Simulation summary

## KTaO3 in Pm-3m
SCAN results
remark: doubtful
reciprocal of the direction-averaged inverse hole effective mass: 1.467 m0

## Si5TaW3 in Cm
SevenNet-l3i5 (machine-learned potential) results
formation energy per atom: -0.30 eV per atom

## Ba2Bi2Zn in Ibam
PBE results
cell parameter a: 7.388 Å
b: 14.53 Å
cell parameter along the c axis: 7.196 Å
density: 6.517 g/cm3
⟨dNN⟩: 3.103 Å
experiment: a = 7.28, b = 14.325, c = 7.089 Å (200 K, diffraction, on the paper's own axes)

## rutile MgF2 in P42/mnm, +3% biaxial strain in the (001) plane, other dimensions held
HSE06@PBE results
theoretical band gap: 8.77 eV
experiment: unstrained MgF2 (P42/mnm): band gap 12.4 eV (reflectance)

## ReMo3S8 in Imm2
GFN1-xTB (tight binding) results
remark: doubtful: it relaxed to a cell whose proportions differ from the given one's by over 8%
DOS near EF (about ±0.4 eV): 0.229 states/eV per atom

## GaAl3O6 in R3, -1% uniaxial strain along [0001]
PBE results
cell parameter a: 4.882 Å
cell parameter along the c axis: 13.11 Å
density: 4.541 g/cm3
⟨dNN⟩: 1.884 Å
shortest Al–X distance (X in the first shell): 1.877 Å
longest Al–neighbour distance in the first coordination sphere: 1.998 Å

## Ga2La in P6/mmm, +1% (0001) biaxial strain
PBEsol results
theoretical band gap: 0.00 eV
experiment: unstrained Ga2La (P6/mmm): band gap 0 eV (a metal, no gap)

## In3Ni2 in P-3m1
PBE+SOC results
DOS near EF (about ±0.2 eV): 0.329 states/eV per atom

## GeHfO4 in P4/nbm
SevenNet-0 (machine-learned potential) results
lowest zone-centre optic mode frequency (negative when imaginary): 115.0 cm^-1

## ordered W0.25Mo0.75Se1.25Te0.75 in P3m1, at a pressure of 8 GPa
GLLB-SC results
theoretical minimum direct band gap: 1.028 eV

## CdFe5O8 in F-43m
PBE results
density: 5.377 g/cm3
⟨dNN⟩: 1.998 Å
cell parameter a: 8.626 Å
mean distance d_avg of the 4 nearest atoms from the Cd site: 2.116 Å

## Rh4ScY3 in Im-3m
PET-OMat-S (machine-learned potential) results
Voigt–Reuss–Hill shear modulus: 47.18 GPa
aggregate Young's modulus Y (VRH): 124.1 GPa
C11: 194.7 GPa
C12: 70.57 GPa
C44: 39.24 GPa

## BrCl2Cs3 in Immm
PET-OMat-S+D3(BJ) (machine-learned potential) results
bulk modulus B: 13 GPa

## AgMg2GaS4 in Pmn21
PBEsol results
average volume per atom: 21.8 Å³ per atom

## Ni2SiTeY2 in R3m, -2% (0001) biaxial strain
LDA results
cell parameter a: 4.201 Å
cell parameter along the c axis: 21.80 Å
density: 6.739 g/cm3
⟨dNN⟩: 2.538 Å
shortest Y–X distance (X in the first shell): 2.443 Å
longest Y–neighbour distance in the first coordination sphere: 3.133 Å

## ordered Mg0.5Cd1.5SnO3 in P3m1
LDA results
DOS near EF (about ±0.4 eV): 0.142 states/eV per atom

## BiNaO2 in P4mm
PBE+D3(BJ) results
remark: doubtful: the cell is unstable against strain in DFT
C11: 31.92 GPa
C12: 166.9 GPa
C13: 15.21 GPa
C33: 38.52 GPa
C44: 11.85 GPa

## GeMoSi in Cmcm, +1% (010) biaxial strain
PBEsol results
remark: doubtful
DOS near EF (about ±0.2 eV): 0.133 states/eV per atom

## F12PdPtRb4 in R-3m, -0.8% (0001) biaxial strain
rev-vdW-DF2 results
strain energy Es: 0.336 meV per atom
avg. in-plane stress (+ = tension): -0.339 GPa

## Cu4ICl3 in P-43m
LDA results
theoretical band gap: 0.54 eV

## Cl4Zr in P2/c
PBE+D3(BJ) results
theoretical band gap: 3.59 eV

## MgGe2ZnO4 in P3m1
SCAN results
conduction-band effective mass: 0.94 m0

## ordered Mg0.8Zn0.1Cd0.1O in R-3m
MACE-MPA-0 (machine-learned potential) results
average volume per atom: 10.1 Å³ per atom

## HgNi in Pm-3m
SCAN results
remark: without LO-TO splitting
highest Γ-point phonon frequency: 177 cm^-1

## Ag2CeMg4Pt in R-3m, -1.5% axial strain along [11-20] at fixed cross-section
PBEsol results
theoretical band gap: 0.00 eV

## wurtzite OZn in P63mc, uniaxial strain ∥ [1-100]: -1.6%
HSE06@PBE results
theoretical band gap: 2.44 eV
experiment: unstrained OZn (P63mc): band gap 3.25 eV

## Pt3Se5Te in P31m, uniaxial strain ∥ [11-20]: +1.5%
rev-vdW-DF2 results
DOS near EF (about ±0.2 eV): 0.295 states/eV per atom
strain energy Es: 1.639 meV per atom
uniaxial tensile stress (negative in compression): 1.690 GPa

## AlLaO6SnTi in F-43m, uniaxial strain ∥ [111]: +2%
PBE results
remark: doubtful: the cell's symmetry or starting geometry may have kept it from a lower structure
conduction-band effective mass: 1.44 m0

## KLaO6Sn2 in P4/mmm, +2% (110) biaxial strain
r²SCAN+rVV10 results
average volume per atom: 13.6 Å³ per atom

## cubic perovskite BaO3Ru in Pm-3m
CHGNet 0.3.0 (machine-learned potential) results
Voigt–Reuss–Hill shear modulus: 55.91 GPa
aggregate Young's modulus Y (VRH): 151.9 GPa
C11: 260.4 GPa
C12: 138.5 GPa
C44: 52.78 GPa
ν_VRH: 0.359

## Cs2O6SSeZn in R-3m, -0.5% (0001) biaxial strain
LDA results
strain energy Es: 0.413 meV per atom
avg. in-plane stress (+ = tension): -0.861 GPa

## AgInSi in I4mm
rev-vdW-DF2 results
DOS near EF (about ±0.2 eV): 0.433 states/eV per atom
mean Fermi velocity ⟨vF⟩: 9.886 10⁵ m/s